DFT results

Compound	Symmetry	System	Method	Computed least direct gap [eV]	experiment
cubic AgSbO3	Fd-3m, no. 227	-	HSE	2.15	band gap = 2.3 eV (powder, spectroscopic ellipsometry)
wurtzite BeO	-	-	vdW-DF-cx	7.52	band gap = 10.59 eV (ground-state structure, not zinc-blende)
orthorhombic Ag2PdO2	Immm, no. 71	r²SCAN-relaxed geometry	r2SCANh	1.96	-
orthorhombic Cs2MgGe3Se8	P2_12_12_1, no. 19	after r2SCAN+rVV10 structural relaxation	HSE06 with spin-orbit coupling	2.44	band gap = 2.04 eV (orthorhombic)
GdAlO3 perovskite	Pnma	-	r2SCANh	6.60	optical gap = 7.08 eV (host exciton energy)
defect chalcopyrite HgGa2S4	-	r²SCAN-relaxed geometry	G0W0 from HSE06	3.21	smallest direct gap = 2.84 eV
rock-salt KI	-	-	HSE06, corrected for spin-orbit coupling	4.53	band gap = 6.2 eV (rocksalt)
orthorhombic Mg3(BO3)2	Pnnm, no. 58	-	PBE+D3	5.69	-
rock-salt YbSe	Fm-3m, no. 225	-	B3LYP	2.05	-
Cu2SnS3	Cc	-	r2SCAN0	1.70	-
orthorhombic CuFe2S3	-	-	HSEsol	1.96	-
orthorhombic KGaSnSe4	I222, no. 23	after r2SCAN+rVV10 structural relaxation	G0W0 from r2SCAN	3.31	KGaSnSe4 (γ, cubic, Pa-3): band gap = 2.1 eV
cubic ZnS2	Pa-3, no. 205	-	PBE0	3.65	-
rock-salt BaO	Fm-3m	on the r2SCAN structure	G0W0 from r2SCAN	3.84	smallest direct gap = 3.98 eV (NaCl type, single crystal, 2 K, direct gap at X point)
cubic CsPbCl3	-	-	SCAN	2.35	-
Eu2O2(SO4)	C2/c	-	r2SCANh	1.73	-